Simulation summary

* Cd4S2SeTe (space group R3m), +1% biaxial strain in the (0001) plane: PW91 (remark: doubtful: the gap is so narrow that the bands may be crossed or inverted) calculated lowest direct band-gap energy E$_{dir}$ 0.080 eV
* B2 AlRu (space group Pm$\bar{3}$m, No. 221), keeping the TiRu lattice: GGA-PBE avg. NN distance r$_{NN}$ 2.668 Å, ⟨d⟩ from the Al site to its 8 NNs 2.668 Å
* SbVS$_4$ (space group P3m1, No. 156), (0001)-plane biaxial strain: -2%: PBE+D3(BJ) magnetic moment per atom 0.17 μ_B/atom
* SrMg$_3$ (space group P6$_3$/mmc, No. 194), (0001)-plane biaxial strain: +2.25%: GGA-PBE N(E) within ~0.2 eV of E$_F$ 0.710 states/eV per atom, average in-plane stress (tensile positive) 0.710 GPa
* Li6CTe (space group P-6m2): PBE+rVV10L calculated energy band gap 0.00 eV
* Hf$_2$SiO (space group R$\bar{3}$m, No. 166): LDA mean magnitude of the group velocity on the Fermi surface 3.695 10⁵ m/s
* PbGe$_3$ (space group C2/m, No. 12): PET-OMat-S (machine-learned potential) compression modulus 45 GPa
* strontium titanate (space group Amm2, No. 38), +1.6% uniaxial deformation along [100]: HSE (remark: doubtful: the cell may not be fully relaxed) calculated lowest direct band-gap energy E$_{dir}$ 3.739 eV; vs measured: unstrained SrTiO3 (cubic perovskite, Pm-3m): smallest direct gap = 3.77 eV (single crystal, 300 K, spectroscopic ellipsometry)
* Cr$_3$MnSe$_4$ (space group P2/m, No. 10): PET-OMat-S (machine-learned potential) (remark: not the ground state) Hill shear modulus 22.35 GPa, E$_{Hill}$ 57.37 GPa
* MgZn$_3$O$_4$ (space group P3m1, No. 156): PET-OMAD-S+D3(BJ) (machine-learned potential) V/N 11.6 Å3/atom
* GaBAs2 (space group P-4m2): r2SCAN+D4 calculated energy band gap 0.73 eV
* Ti$_2$N$_2$ClBr (space group Pmm2, No. 25): revPBE (remark: doubtful) effective mass of electrons 0.32 m0
* Sr2LaTaAs4 (space group C2/m), -0.5% uniaxial strain along [010]: r²SCAN N(E) within ~0.2 eV of E$_F$ 0.151 states/eV per atom
* AlB$_3$N$_4$ (space group P$\bar{4}$3m, No. 215), +1.5% uniaxial deformation along [111]: GFN1-xTB (tight binding) V/N 7.3 Å3/atom
* nickel phosphorus trisulfide (space group C2/m, No. 12), (001)-plane biaxial strain: -0.5%: LDA calculated energy band gap 0.25 eV; vs measured: unstrained NiPS3 (monoclinic, C2/m): optical gap = 1.6 eV
* Hf$_3$SnO$_8$ (space group Amm2, No. 38): GGA-PBE lattice parameter a 3.572 Å, lattice constant b 7.235 Å, cell length c 10.62 Å, mass per unit volume 9.461 g cm⁻³, avg. NN distance r$_{NN}$ 2.049 Å
* Ga$_3$AlPAs$_3$ (space group R3m, No. 160), (0001)-plane biaxial strain: +1%: GGA-PBEsol strain along the (0001) plane normal -0.469 %
* Ge2SbGaTe5 (space group P3m1), at 1 GPa: rev-vdW-DF2 N(E) within ~0.2 eV of E$_F$ 0.294 states/eV per atom
* HZO (space group Cmmm, No. 65): GGA-PBEsol V/N 12.6 Å3/atom
* TiSn3S7Te (space group R3m): GGA-PBE V/N 24.8 Å3/atom
* PbRu$_3$O$_8$ (space group C2/m, No. 12): r²SCAN (remark: doubtful: it includes the strain energy of another functional's geometry) formation enthalpy -1.13 eV atom⁻¹
* Cd$_7$Si (space group P4/mmm, No. 123): GGA-PBEsol mass per unit volume 8.261 g cm⁻³
* wurtzite ZnS (space group P63mc), started as wurtzite: PET-OMAD-S (machine-learned potential) E − E(R3m) 1.44 meV atom⁻¹
* selenium (space group C2/m, No. 12), external pressure of 2 GPa: GGA-PBE V/N 22.4 Å3/atom; vs measured: Se (P21/c) at ambient pressure: volume = 29.25 Å³/atom (150 K, diffraction)